crystal & symmetry & theory & result & measured \\
\hline
Sr$_{4}$Au$_{3}$ & I$\bar{4}$3d & DFT (r2SCAN) & decomposition energy ΔE$_{d}$ (compound minus competing phases) 22 meV per atom; N(E$_{F}$) 0.55 per eV per atom & - \\
SrGaH5 & R-3c & hybrid DFT (HSE06) & computed band gap 3.87 eV & - \\
ilmenite-type TiSnO$_{3}$ & - & DFT (r2SCAN) & mean atomic volume 16.1 Å³/atom & - \\
monoclinic Li$_{2}$CO$_{3}$ & - & the Bethe-Salpeter equation (on r2SCAN's bands) & S$_{1}$ exciton binding energy (BSE) 3.581 eV; singlet–triplet energy gap ΔE$_{ST}$ 289.3 meV & - \\
Mg$_{2}$IrH$_{2}$ & I4/mmm & DFT (r2SCAN) & ρ 6.32 g/cm3; energy of cohesion 3.38 eV per atom; N(E$_{F}$) 0.19 per eV per atom & - \\
Ac$_{2}$MgSnO$_{6}$ & P2$_{1}$/c & DFT (r2SCAN) & ρ 8.52 g/cm3; decomposition energy ΔE$_{d}$ (compound minus competing phases) -59 meV per atom; energy of cohesion 5.98 eV per atom & - \\
Li$_{2}$CaSiO$_{4}$ & I$\bar{4}$2m & DFT (r2SCAN) & mean atomic volume 10.2 Å³/atom & volume = 10.33 Å³/atom (diffraction) \\
TiAu$_{4}$ & I4/m & DFT (r2SCAN) & highest magnetic moment on any atom 0.10 Bohr magnetons; modulus of the electron spin polarization P(E$_{F}$) 45 % & - \\
BaHS(BH$_{4}$) & Cm & r2SCAN+rVV10 & computed minimum direct energy gap 4.26 eV & - \\
Ir$_{3}$Te$_{5}$Se & P31m & r2SCAN+rVV10 & ρ 10.11 g/cm3; decomposition energy ΔE$_{d}$ (compound minus competing phases) 61 meV per atom; energy of cohesion 4.52 eV per atom; N(E$_{F}$) 0.58 per eV per atom & - \\
KLiMg3O4 & Cm & hybrid DFT (HSE06) & computed minimum direct energy gap 5.09 eV & - \\
Mg$_{2}$ScTaO$_{6}$ & P$\bar{1}$ & hybrid DFT (HSE06) & computed band gap 5.78 eV & - \\
TlC$_{4}$N$_{3}$ & P$\bar{1}$ & DFT (r2SCAN) & magnetic moment 0.00 Bohr magnetons per atom & - \\
CaPbTi$_{2}$O$_{6}$ & Pmc2$_{1}$ & r2SCAN+rVV10 & computed minimum direct energy gap 2.54 eV & - \\
SrNiCo$_{2}$O$_{6}$ & P$\bar{3}$1m & r2SCAN+U & magnetic moment 0.00 Bohr magnetons per atom & - \\
orthorhombic CaTa$_{2}$O$_{6}$ & - & DFT (r2SCAN) & ρ 7.41 g/cm3; decomposition energy ΔE$_{d}$ (compound minus competing phases) -29 meV per atom; energy of cohesion 7.18 eV per atom & - \\